Q: What does PBE linear response give for MnSI (Pmmn) (transition: Curie)?
A: The Curie-Weiss temperature by linear response is 182 K.

Task: estimate the DD-r²SCANH with spin-orbit coupling result for PbBiO2F (P-1).
Answer: theoretical band gap 3.70 eV

Task: estimate the PBE result for lead monoselenide (R-3c).
Answer: net magnetic moment 0.00 μB per atom

Task: estimate the G₀W₀@r²SCAN result for PbThO3 (Pm-3m) (start: r²SCAN).
Answer: least direct gap by G0W0 from r2SCAN 1.91 eV and excess of the least direct gap over the band gap by G0W0 from r2SCAN 0.00 eV

Q: What does PBE give for In2WO4 (Fd-3m)?
A: The net magnetic moment is 0.00 μB per atom.

Task: estimate the vdW-DF-cx result for bismuth arsenide (R3m).
Answer: density 8.61 g/cm³, energy above competing phases 10 meV/atom and states at Fermi level 0.03 per eV per atom

Task: estimate the r²SCAN+D4 result for NH4Se2Br3 (P-1).
Answer: net magnetic moment 0.00 μB per atom

Q: What does r²SCAN+rVV10 give for zabuyelite (dilithium carbonate) (C2/c)?
A: The bulk modulus is 61 GPa.
Experimentally, it has a bulk modulus of 31.5 GPa (powder, high-pressure neutron diffraction).